Within r2SCAN+SOC, a neutral platinum vacancy defect (site 3 of 3) in Y2Pt4InGa3 (space group P-4m2) (30-atom host supercell) is found to have a DOS within ~0.4 eV of EF of 0.452 states/eV per atom.
Within r²SCAN, neutral tin on the rhodium site in La3Rh2PtSn3 (space group P31m) (27-atom host supercell) is found to have an average nearest-neighbor outward relaxation at the defect site of 0.133 Å and a max. displacement of host atoms of 0.169 Å.
When AgAlO2 (R-3m) is measured, the band gap is 3.2 eV (3-layer polytype, powder, diffuse reflectance). delafossite silver aluminate (space group R-3m) was studied in HSE, where its calculated widest DOS gap near the Fermi level EF equals 2.878 eV and its calculated energy of the lowest unoccupied state relative to the highest occupied state equals 2.878 eV.
VPt14Zn (space group P4/mmm) was studied in vdW-DF3-opt2, where its DOS within ~0.4 eV of EF equals 1.116 states/eV per atom.
The (11-20) surface plane of SrTiSb2 (space group R-3m) (t_film = 4.1 Å) was studied in HSE, where its calculated band-gap energy equals 1.30 eV.
Within r²SCAN, a tungsten-on-silicon substitution (site 1 of 2) in 4H-silicon carbide (space group P6_3mc) (1 of 16 replaced) is found to have an energy of substitution of 4.65 eV.
Within r²SCAN, a sulfur-on-phosphorus substitution (site 1 of 8) in ordered In0.375Al0.625P (space group R3m) (1 of 24 replaced) is found to have a unit-cell edge length a of 3.980 Å, a unit-cell parameter c of 78.24 Å, an average distance from the dopant site to its 4 nearest neighbors of 2.538 Å and a ΔV_atom/V_atom of -0.123 %.
Within GGA-PBEsol, Pt5PdNi6 (space group Immm) is found to have a DOS within ~0.4 eV of EF of 1.508 states/eV per atom, a degree of spin polarisation around EF of -35.90 % and a maximum atom-resolved spin moment of 0.729 μB.
The (110) surface of LaSc2Ni (space group P4/mmm) (4.6 Å film) was studied in HSE, where its DOS within ~0.2 eV of EF equals 0.805 states/eV per atom.
A neutral O interstitial in Ca2N (space group R-3m) (36-atom cell, N-rich) was studied in r²SCAN, where its defect formation energy equals -4.77 eV.
Within r2SCAN+SOC, the (100) surface of BaMgAgGe2 (space group I-4m2) (4.5 Å film) is found to have a workfunction of 2.76 eV.
Experimentally, LaI3 (Cmcm) has a formation enthalpy of -699 kJ/mol, or -1.81 eV/atom (298 K). Within MACE-MPA-0+D3(BJ) (machine-learned potential), LaI3 (lanthanum iodide) (space group Cmcm) is found to have a formation energy from the elements of -1.94 eV per atom.